When PtPdAgMg (Pmmm) is calculated with HSEsol, the average volume per atom is 15.4 Å3/atom.
When zinc silicate (I-42d) is calculated with SevenNet-0 (machine-learned potential), the average volume per atom is 11.8 Å3/atom. As measured, Zn2SiO4 (R-3) has a volume of 12.52 Å³/atom (diffraction).
We ran SG4 on ZrNbCSn (P-3m1) and found that its average volume per atom is 16.5 Å3/atom.
We ran Tersoff (force field) on 6H-SiC (P63mc) (+0.5% biaxial strain in the (10-10) plane) and found that its average volume per atom is 10.2 Å3/atom. When unstrained SiC (6-layer polytype, P63mc) is measured, the volume is 10.36 Å³/atom (diffraction).
We ran hybrid DFT (HSE06) on ZrInAl2 (P4/mmm) and found that its average volume per atom is 18.8 Å3/atom.
When rock-salt PbSe (Fm-3m) is calculated with DFT-LDA, the average volume per atom is 27.5 Å3/atom. In the lab, it shows a volume of 28.67 Å³/atom (298 K, diffraction).
We ran vdW-DF-C09 on Hf2SnS3Se3 (P3m1) ((0001) biaxial strain, ε = +3%) and found that its average volume per atom is 23.8 Å3/atom.
We ran hybrid DFT (HSE06) on Ta2TiV2N5 (P3m1) and found that its average volume per atom is 9.6 Å3/atom.
When BeHg2ZnTe4 (R3m) ((10-10) biaxial strain, ε = +1.2%) is calculated with MACE-MPA-0 (machine-learned potential), the average volume per atom is 31.7 Å3/atom.
When Ba2MgSe2Cl2 (I4/mmm) is calculated with DFT (PBEsol), the average volume per atom is 29.6 Å3/atom.
We ran MACE-MPA-0 (machine-learned potential) on Zn5S2Se2Te (R3m) ((10-10) biaxial strain, ε = +1.5%) and found that its average volume per atom is 23.8 Å3/atom.
When NbAg2 (P6/mmm) (P = 12 GPa) is calculated with PET-OMAD-S (machine-learned potential), the average volume per atom is 15.6 Å3/atom.
We ran EAM (force field) on TaW3 (Immm) ((001) biaxial strain, ε = -2%) and found that its average volume per atom is 15.9 Å3/atom.
When BaCuSnSb (Cmcm) is calculated with DFT (PBEsol), the average volume per atom is 26.4 Å3/atom.
We ran DFT-LDA on ScZnGaAl (Pmmm) and found that its average volume per atom is 15.7 Å3/atom.
We ran DFT (PBEsol) on Ti2WZn (Fm-3m) and found that its average volume per atom is 15.2 Å3/atom.
We ran DFT (r2SCAN) on GdYIr3Ga (R3m) (P = 12 GPa) and found that its average volume per atom is 16.9 Å3/atom.
When La2B (R-3m) is calculated with DFT (PBEsol), the average volume per atom is 27.8 Å3/atom.
We ran r2SCAN+D3(BJ)-ATM on ZrNbSn (I4/mmm) ((110) biaxial strain, ε = +2%) and found that its average volume per atom is 21.7 Å3/atom.
When Mo5As2P3 (P-6m2) is calculated with DFT (r2SCAN), the average volume per atom is 15.1 Å3/atom.
We ran optB88-vdW on L10 MnPd (P4/mmm) (remark: not the ground state) and found that its average volume per atom is 15.0 Å3/atom. Experiment gives it a volume of 14.84 Å³/atom (diffraction).
We ran MEAM (force field) on rock-salt niobium monocarbide (Fm-3m) (uniaxial strain ∥ [111]: +2.25%) and found that its average volume per atom is 12.0 Å3/atom. Experiment gives unstrained NbC (Fm-3m) a volume of 11.16 Å³/atom (diffraction).
We ran optB88-vdW on Cd5Se4Te (I4/m) and found that its average volume per atom is 25.1 Å3/atom.
We ran vdW-DF3-opt2 on Ca2Ag2SeTeF2 (P4mm) and found that its average volume per atom is 19.2 Å3/atom.
When HfMoVN3 (Imm2) is calculated with DFT (PBEsol), the average volume per atom is 10.1 Å3/atom.
When HfPtS4 (P-3m1) (+2% biaxial strain in the (0001) plane) is calculated with rVV10, the average volume per atom is 21.5 Å3/atom.
We ran DFT-LDA on Ta3MoC4 (Pmmm) and found that its average volume per atom is 10.6 Å3/atom.
We ran HISS on LuCuOTe (P4/nmm) and found that its average volume per atom is 18.1 Å3/atom.
We ran PET-MAD-S 1.6 (machine-learned potential) on Ag3Pt (I4/mmm) and found that its average volume per atom is 16.7 Å3/atom.
We ran MACE-MPA-0 (machine-learned potential) on Eu4STe3 (C2/m) and found that its average volume per atom is 32.3 Å3/atom.
When Sc2AlGaN4 (C2/m) is calculated with PET-MAD-S 1.6 (machine-learned potential), the average volume per atom is 10.0 Å3/atom.
When ScPt2Cu (I4/mmm) is calculated with vdW-DF-cx, the average volume per atom is 15.1 Å3/atom.